Sn2GeSiO8 in Pmmm, no. 47, +4.5% shear strain between [010] and [100] by rigid-ion Morse (force field) → E_strain 10.46 meV per atom, τ 7.155 GPa
Nb3MoO6 in R3, no. 146, +1% biaxial strain in the (0001) plane by r2SCAN → DOS near E_F (about ±0.2 eV) 0.671 states/eV per atom, E_strain 2.113 meV per atom, mean biaxial stress (tension positive) 3.010 GPa
MgZnSc4O8 in F-43m, no. 216 by PBEsol → static dielectric constant κ 15.9
pseudocubic CdIn2Se4 by GLLB-SC → calculated minimum direct energy gap 1.937 eV [experimental value: smallest direct gap 1.72 eV (photocurrent spectral response in a photoelectrochemical cell)]
SnSi4C5 in P3m1, no. 156 by PET-OMat-S (machine-learned potential) (remark: without LO-TO splitting) → ω_max(Γ) 905 cm^-1
InGa3Se3S in P3m1, +3% shear strain between [11-20] and [0001] by PBE0@PBE → calculated minimum direct energy gap 1.951 eV
Sr2ZrTiO6 in I4/m, no. 87, +5.4% shear strain between [100] and [001] by CHGNet 0.3.0 (machine-learned potential) → E_strain 7.250 meV per atom, τ 3.302 GPa
KInS2 in R-3m, +1.5% biaxial strain in the (0001) plane by PBEsol → volume 24.0 A^3/atom [experimental value: unstrained KInS2 (C2/c): volume 27.91 Å³/atom (diffraction)]
MnFeNi6 in P4/mmm, no. 123, +0.5% biaxial strain in the (100) plane by PBE → cell length c 7.145 Å, crystallographic density D_x 8.506 g cm⁻³, average nearest-neighbor distance 2.498 Å, minimum first-shell distance around Mn 2.515 Å, maximum first-shell bond length around manganese 2.548 Å
Ni2AsSb in P-6m2, no. 187, +1.5% uniaxial strain along [11-20] by MACE-MPA-0 (machine-learned potential) → volume 16.2 A^3/atom
GeSiO4 in F-43m, no. 216 by MACE-MPA-0 (machine-learned potential) → Voigt–Reuss–Hill shear modulus 42.28 GPa, polycrystalline Young's modulus (Hill) 114.3 GPa, elastic stiffness coefficient c11 158.3 GPa, elastic stiffness coefficient c12 113.1 GPa, elastic stiffness coefficient c44 64.23 GPa, VRH Poisson's ratio 0.351
InSc4N5 in R3m by LAK → hole eff. mass (directional harmonic avg.) 0.703 m₀
Al2NI in P-6m2, no. 187 by LDA → DOS near E_F (about ±0.2 eV) 0.158 states/eV per atom
NbW3Si8 in Immm by PET-OMat-S (machine-learned potential) → Voigt–Reuss–Hill shear modulus 152.3 GPa, polycrystalline Young's modulus (Hill) 366.1 GPa, VRH Poisson's ratio 0.202, aggregate compressional wave velocity V_P 6.877 km/s, speed of sound (shear waves, polycrystal) 4.204 km/s, Debye temperature derived from elastic moduli 574.1 K
lonsdaleite Ge by MACE-MPA-0 (machine-learned potential) → bulk modulus K 77 GPa [experimental value: Ge (Fd-3m): bulk modulus 75.2 GPa (single crystal, 298 K, from single-crystal stiffnesses)]
Ga3AlO6 in R3, no. 146, +1.5% biaxial strain in the (0001) plane by LDA → calculated minimum direct energy gap 2.770 eV [experimental value: Al0.5Ga1.5O3 (alloy, monoclinic beta, C2/m): band gap 5.15 eV (film, XPS energy loss onset)]
LiSr3SbO6 in R-3c, no. 167 by r2SCAN+D3(BJ) → elastic stiffness coefficient c33 191.6 GPa, elastic stiffness coefficient c44 46.19 GPa, VRH Poisson's ratio 0.271, aggregate compressional wave velocity V_P 5.760 km/s, speed of sound (shear waves, polycrystal) 3.227 km/s, Debye temperature derived from elastic moduli 444.9 K
CaTi2S4 in P2/m, no. 10 by PBEsol → DOS near E_F (about ±0.2 eV) 0.613 states/eV per atom
Cd3Se2Te in Cmc21, -3.6% uniaxial strain along [100], other dimensions held by PBEsol → calculated minimum direct energy gap 0.542 eV
HgSiNBi in P3m1, no. 156 by MACE-MPA-0 (machine-learned potential) (remark: without LO-TO splitting) → ω_max(Γ) 727 cm^-1
K2AgBi in Cmcm, no. 63 by PBEsol → calculated energy band gap 0.68 eV
β-Sn3N4 by PBEsol → crystallographic density D_x 5.901 g cm⁻³, average nearest-neighbor distance 2.030 Å, a-axis lattice constant 8.831 Å, cell length c 3.435 Å, mean bond length between the Sn site and its 4 nearest neighbours 2.040 Å [experimental value: Sn3N4 (γ, spinel, Fd-3m): density 7.42 g/cm³]
ScInN2 in P3m1, no. 156, +1.5% biaxial strain in the (0001) plane, other dimensions held by B3LYP → calculated minimum direct energy gap 2.809 eV
YInGeSiO7 in P1, no. 1, +2% biaxial strain in the (001) plane by PBE (remark: doubtful) → hole eff. mass (directional harmonic avg.) 2.377 m₀